Simulation summary

CuNb2Sb3 [P-4m2] (+1.5% uniaxial strain along [001]) was studied in TM, where its mean atomic volume equals 19 Å³ per atom.
Within r2SCAN, Na₂YBiTe₃Se [Pm] ((010)-plane biaxial strain: +1%) is found to have a mean atomic volume of 31 Å³ per atom.
TiAuIn [F-43m] was studied in PBEsol, where its mean atomic volume equals 20 Å³ per atom.
Within rev-vdW-DF2, ScLaPt2Al2 [P-3m1] (at 12 GPa) is found to have a mean atomic volume of 18 Å³ per atom.
Within PBEsol+D3(BJ), calcium bromide [R3̄m] is found to have a mean atomic volume of 30 Å³ per atom. Experiment gives CaBr2 (Pnnm) a volume of 32.74 Å³/atom (diffraction).
Within rev-vdW-DF2, ZrTa₂Al₄ [I4/mmm] is found to have a mean atomic volume of 18 Å³ per atom.
Within PET-OMAD-S (machine-learned potential), MgTaPd₆ [P4/mmm] is found to have a mean atomic volume of 15 Å³ per atom.
KInS [P21/m] was studied in PBEsol+D3(BJ) (remark: doubtful: it relaxed to a cell whose proportions differ from the given one's by over 8%), where its mean atomic volume equals 26 Å³ per atom.
Within PBEsol, Ti2PtSi2 [Immm] is found to have a mean atomic volume of 15 Å³ per atom.
aluminum chloride [R3̄] (at a pressure of 4.5 GPa) was studied in LDA, where its mean atomic volume equals 18 Å³ per atom. Measurements on AlCl3 (C2/m) at ambient pressure find a volume of 22.09 Å³/atom (diffraction).
Within mBEEF, Ga₃Al₂N₅ [I4̄m2] is found to have a mean atomic volume of 11 Å³ per atom.
Al₂Ga₂P₂AsSb [Pmm2] was studied in PET-MAD-S 1.6+D3(BJ) (machine-learned potential), where its mean atomic volume equals 23 Å³ per atom.